PET-OMat-S (machine-learned potential) gives IrNiCu9Al (P3m1, no. 156) a V/N of 12 Å³ per atom.
r2SCAN gives LiCd2InSe4 (I-42m, no. 121) (+3% biaxial strain in the (001) plane) a V/N of 28 Å³ per atom.
HSE06 gives Au5Al (P4/mmm, no. 123) (+1.6% biaxial strain in the (001) plane) (remark: doubtful: it relaxed to a cell whose proportions differ from the given one's by over 8%) a V/N of 17 Å³ per atom.
Experimentally, LiO2 (Fm-3m) has a volume of 8.59 Å³/atom (diffraction). r2SCAN-L predicts that LiO2 (lithium superoxide) (Pa-3, no. 205) has a V/N of 9 Å³ per atom.
PET-MAD-S 1.6 (machine-learned potential) gives BePb3S4 (P-43m, no. 215) a V/N of 29 Å³ per atom.
Experiment gives Cu (Fm-3m) a volume of 11.58 Å³/atom (diffraction). r2SCAN predicts that Cu (copper) has a V/N of 11 Å³ per atom.
PET-OMat-S+D3(BJ) (machine-learned potential) gives C2Cl3N (Cmc21, no. 36) (at 3 GPa) a V/N of 17 Å³ per atom.
As measured, AgAlS2 (P3m1) has a volume of 18.14 Å³/atom (diffraction). HSE06 predicts that AgAlS2 (silver aluminum sulfide) (Pna21, no. 33) has a V/N of 21 Å³ per atom.
PBEsol gives LaRhNiSnSb (P4/nmm, no. 129) (-1% biaxial strain in the (100) plane) a V/N of 20 Å³ per atom.
OFR2 gives Al3In3P2Bi3Sb (Pmm2, no. 25) a V/N of 30 Å³ per atom.
PET-MAD-S 1.6 (machine-learned potential) predicts that CaYAg2Ga4 (Amm2, no. 38) (-4.5% uniaxial strain along [100]) has a V/N of 19 Å³ per atom.
Experiment gives C10H12O8 (P-1) a volume of 9.75 Å³/atom (110 K, diffraction). PET-OMAD-S+D3(BJ) (machine-learned potential) gives C10H12O8 (P-1, no. 2) a V/N of 10 Å³ per atom.
SevenNet-0 (machine-learned potential) predicts that Ga5N3As2 (C2, no. 5) has a V/N of 16 Å³ per atom.
PBEsol predicts that Y4SnTe4 (C2/m, no. 12) (-0.75% biaxial strain in the (100) plane) has a V/N of 31 Å³ per atom.
HSE06+D3 gives ScSF (Pmmn, no. 59) a V/N of 19 Å³ per atom.
MACE-MPA-0 (machine-learned potential) predicts that NaLi2CrO4 (I-42m, no. 121) (at 10 GPa) has a V/N of 10 Å³ per atom.
r2SCAN+D3(BJ) gives C12H10Cl2ZnN2O4 (P-1, no. 2) a V/N of 10 Å³ per atom.
PBEsol predicts that Cr3Al (Pm-3n, no. 223) has a V/N of 12 Å³ per atom.
SevenNet-l3i5 (machine-learned potential) gives HfPdCu (I4mm, no. 107) (-0.5% biaxial strain in the (110) plane) a V/N of 16 Å³ per atom.
MACE-MPA-0 (machine-learned potential) gives In2AlP2As (Cm, no. 8) a V/N of 25 Å³ per atom.
r2SCAN predicts that ordered ScIn0.5Ga0.5O3 (R3, no. 146) (R3 order with 33% unlike pairs) has a V/N of 12 Å³ per atom.
r2SCAN+D3(BJ) predicts that C16H11IO (P1, no. 1) (at 2 GPa) has a V/N of 9 Å³ per atom.
PBEsol gives ordered ZnSn2Se2.5Te0.5 (P3m1, no. 156) a V/N of 24 Å³ per atom.
In the lab, unstrained RhIn (Pm-3m) shows a volume of 16.32 Å³/atom (diffraction). r2SCAN gives CsCl-type RhIn (Pm-3m) (+0.5% uniaxial strain along [111]) a V/N of 17 Å³ per atom.